Computed values

HfAgNiAl (No. 186), on the lattice of HfPdNiAl; DFT-PBEsol; mean density of states in a window of roughly ±0.2 eV centred on EF: 0.579 states/eV per atom
CoNiCuAl3 (No. 156); r²SCAN+rVV10; mean density of states in a window of roughly ±0.2 eV centred on EF: 0.392 states/eV per atom; free-carrier plasma energy averaged over all directions: 4.911 eV; Drude ħω_p (ab-plane component): 5.077 eV; c-axis Drude plasma frequency: 4.563 eV; ρ × λ (directional average): 12.53 10⁻¹⁶ Ω m²; resistivity–mean free path product in the basal plane: 11.64 10⁻¹⁶ Ω m²
CdPt5As (No. 123); DFT-PBEsol; mean density of states in a window of roughly ±0.2 eV centred on EF: 0.456 states/eV per atom
CaGa3Al (No. 107); WC; mean density of states in a window of roughly ±0.2 eV centred on EF: 0.202 states/eV per atom
CSi9 (No. 160); TASK; mean density of states in a window of roughly ±0.2 eV centred on EF: 0.020 states/eV per atom
Nb2SSe3 (P3m1); BEEF-vdW; mean density of states in a window of roughly ±0.2 eV centred on EF: 0.969 states/eV per atom
Cu3Zn (No. 139); r²SCAN+SOC; mean density of states in a window of roughly ±0.2 eV centred on EF: 0.276 states/eV per atom; average vF: 11.85 10⁵ m/s
Mg3RhCu2 (No. 164); rSCAN; mean density of states in a window of roughly ±0.2 eV centred on EF: 0.373 states/eV per atom
AgAl7 (No. 65), on the lattice of CuAl7; SG4; mean density of states in a window of roughly ±0.2 eV centred on EF: 0.328 states/eV per atom
NiGa (No. 63); DFT-HSE06; mean density of states in a window of roughly ±0.2 eV centred on EF: 0.242 states/eV per atom; average vF: 9.855 10⁵ m/s
Nb3Se2 (R-3m); DFT-HSE06; mean density of states in a window of roughly ±0.2 eV centred on EF: 0.690 states/eV per atom
CaLa2Ga3 (No. 123); DFT (LDA); mean density of states in a window of roughly ±0.2 eV centred on EF: 0.802 states/eV per atom
MgZrNi2 (No. 225); DFT-r2SCAN; mean density of states in a window of roughly ±0.2 eV centred on EF: 0.688 states/eV per atom; average vF: 4.850 10⁵ m/s; free-carrier plasma energy averaged over all directions: 5.345 eV; ρ × λ (directional average): 8.812 10⁻¹⁶ Ω m²
NaCl-type indium monoarsenide, +2% biaxial strain in the (001) plane; DFT-r2SCAN; mean density of states in a window of roughly ±0.2 eV centred on EF: 0.571 states/eV per atom; average vF: 7.661 10⁵ m/s; E_strain: 9.443 meV per atom; average in-plane stress (tensile positive): 3.049 GPa
LuCoIrGe2 (No. 119), +1.5% biaxial strain in the (001) plane; rev-vdW-DF2; mean density of states in a window of roughly ±0.2 eV centred on EF: 0.536 states/eV per atom; E_strain: 5.735 meV per atom; average in-plane stress (tensile positive): 3.298 GPa
ZrPtAl (P63/mmc); AM05; mean density of states in a window of roughly ±0.2 eV centred on EF: 0.618 states/eV per atom
Sc3As2S (No. 71), -1% biaxial strain in the (100) plane; DFT (LDA) (remark: doubtful: the average over energy may be far from the value at the Fermi level itself, and can even change the other way); mean density of states in a window of roughly ±0.2 eV centred on EF: 0.290 states/eV per atom
Ni5Al4Si (No. 123); DFT-HSE06; mean density of states in a window of roughly ±0.2 eV centred on EF: 0.266 states/eV per atom
gupeiite (triiron silicide), -1.2% uniaxial strain along [110]; DFT-PBEsol; mean density of states in a window of roughly ±0.2 eV centred on EF: 0.915 states/eV per atom; average vF: 2.019 10⁵ m/s; spin polarization near EF: 15.49 %; maximum site-projected spin moment: 2.476 μ_B; E_strain: 1.530 meV per atom; uniaxial stress (tension positive): -3.647 GPa; vs experimental value: unstrained Fe3Si (DO3 ordered, Fm-3m): ordered moment 1.35 μB (for Fe, polarized neutron diffraction)
WP2 (Cmc21), +2% biaxial strain in the (001) plane, other dimensions held; DFT-PBEsol; mean density of states in a window of roughly ±0.2 eV centred on EF: 0.197 states/eV per atom; E_strain: 17.54 meV per atom; average in-plane stress (tensile positive): 9.244 GPa
Ba2GaAl (No. 160), +3% biaxial strain in the (0001) plane; DFT-r2SCAN; mean density of states in a window of roughly ±0.2 eV centred on EF: 0.495 states/eV per atom; E_strain: 14.65 meV per atom; average in-plane stress (tensile positive): 1.795 GPa
PdPtSi2 (No. 26); DFT-PBEsol; mean density of states in a window of roughly ±0.2 eV centred on EF: 0.263 states/eV per atom; G_VRH: 74.61 GPa; Hill Young's modulus EH: 197.1 GPa; Poisson's ratio νH in the Hill approximation: 0.321; polycrystalline P-wave velocity: 5.291 km s⁻¹; isotropic aggregate VS: 2.720 km s⁻¹
Mo2AlRh (No. 25); vdW-DF2; mean density of states in a window of roughly ±0.2 eV centred on EF: 0.649 states/eV per atom; average vF: 3.527 10⁵ m/s
BaCuSn2 (No. 166); DFT-PBEsol; mean density of states in a window of roughly ±0.2 eV centred on EF: 0.331 states/eV per atom; average vF: 6.764 10⁵ m/s; G_VRH: 27.02 GPa; Hill Young's modulus EH: 68.73 GPa; second-order elastic constant C11: 93.19 GPa; second-order elastic constant C12: 32.49 GPa